formula; symmetry; case; method; remark; result; measured
tetragonal Mg-Sc-Ni compound Mg4Sc5Ni; P4/mmm, #123; uniaxial [001] strain of +1%; vdW-DF-C09; -; "D(E) averaged from about 0.2 eV below to about 0.2 eV above E_F 1.006 states/eV per atom; strain-induced change in total energy 0.289 meV atom⁻¹; stress along the uniaxial loading direction (positive for tension) 0.396 GPa"; -
tetragonal Mn-Au compound Mn5Au3; P4/mmm, #123; -; PBEsol+DMFT; not the ground state; calculated band gap 0.0 eV; -
rhombohedral lutetium zirconium tin oxide Lu4ZrSn3O14; R-3m, #166; -; hybrid DFT (HSE06); -; calculated E_g^dir 4.790 eV; -
orthorhombic lead zirconium titanium oxide Pb2ZrTiO6; Pmm2, #25; ε_biax = +1.5% in the (001) plane, all other strains zero; DFT-PBEsol; -; "lowest optical phonon frequency at Γ (imaginary shown as negative) -69.48 cm⁻¹; ε_∞ (isotropic average) 6.440; zero-frequency electronic refractive index (directional average) 2.538"; "PbZr0.5Ti0.5O3 (alloy, P4mm): refractive index 2.54 (film, ellipsometry at 633 nm); PbZr0.5Ti0.5O3 (perovskite, P4mm): electronic permittivity 5.64 (film, spectroscopic ellipsometry)"